Simulation summary

Q: What does HSE12 give for Zr₂₇O₄₉ in #156?
A: The calculated band gap is 0.69 eV.

Task: estimate the DFT-PBEsol result for copper.
Answer: density of states within about 0.2 eV of the Fermi level 0.296 states/eV per atom, mean Fermi velocity 10.98 10⁵ m/s, shear modulus (Hill average) 58.93 GPa, Young's modulus (Hill average) 158.1 GPa, elastic constant C11 206.1 GPa and elastic constant C12 146.0 GPa
In the lab, it shows a shear modulus of 46 GPa (298 K, annealed), a Young's modulus of 124 GPa (fcc), a C11 of 168.4 GPa (cubic, single crystal, 298 K) and a C12 of 123 GPa (fcc, single crystal, 298 K).

Q: What does rev-vdW-DF2 give for AlCoCl₆ in #12 (remark: doubtful)?
A: The mean electron mass is 5.91 electron masses.

Task: estimate the HSE12s result for C10H8Br2Fe in P21 (at 4 GPa).
Answer: calculated band gap 5.47 eV

Task: estimate the MEAM (force field) result for PdY₈ in #189 (under biaxial strain of -1.6% in the (0001) plane).
Answer: energy relative to the unstrained cell 4.113 meV/atom and mean in-plane stress, positive in tension -1.333 GPa

Task: estimate the r2SCAN+SOC result for Y₂N₃ in #164.
Answer: density of states within about 0.2 eV of the Fermi level 1.176 states/eV per atom

Task: estimate the MS-B86bl result for ScPbIO6 in P312.
Answer: volume 15.2 Å³ per atom

Q: What does TM give for β-indium monoselenide in #194 (+2.4% shear deformation between [1-100] and [11-20])?
A: The calculated band gap is 0.75 eV.
Experimentally, InSe (P63/mmc) has a band gap of 1.34 eV (as the energy of the lowest free exciton, at 17 K, by optical absorption, on a single crystal).

Q: What does DFT-HSE06 give for Sn₂PdBa in #63?
A: The volume is 27.9 Å³ per atom.

Task: estimate the DFT-PBEsol result for Ge₂SnC₂ in #46.
Answer: calculated band gap 0.00 eV

Task: estimate the SevenNet-l3i5 (machine-learned potential) result for GdAsSO₂ in #8.
Answer: volume 18.1 Å³ per atom

Q: What does HSE12s give for calcium orthotellurate in #148?
A: The calculated band gap is 6.07 eV.